compound & symmetry & system & functional & volume [Å³/atom] & lab value \\
\hline
BaCoOSe & Cmcm & - & PET-OMat-S (machine-learned potential) & 22 & - \\
W5S6Se4 & Cm & -2.4% biaxial strain in the (001) plane & r2SCAN+D3(BJ) & 18 & - \\
hexagonal WO3 & P6/mmm & +1.6% uniaxial strain along [0001] & PBEsol & 15 & unstrained WO3 (P6/mmm): volume = 14.99 Å³/atom (diffraction) \\
PbSrZr2O6 & Fm-3m & - & SevenNet-0 (machine-learned potential) & 15 & - \\
PtHgSi & F-43m & - & SevenNet-l3i5 (machine-learned potential) & 20 & - \\
Sc4Ni3O6F6 & I-43m & - & PBE+U & 14 & - \\
SrNb2V2O11 & R-3m & - & PBE+U & 16 & - \\
Li3Cu2SbO6 & C2/m & - & AM05 & 10 & - \\
InB2Sb3 & P3m1 & at 1.5 GPa & PBE & 23 & - \\
SiWO5 & Pm & +0.5% biaxial strain in the (001) plane & MACE-MPA-0 (machine-learned potential) & 14 & - \\
Mg7ZnO8 & P2/m & +1.5% biaxial strain in the (010) plane & PBE & 10 & - \\
CdHgAsCl & P3m1 & at 1.5 GPa & PBE & 30 & - \\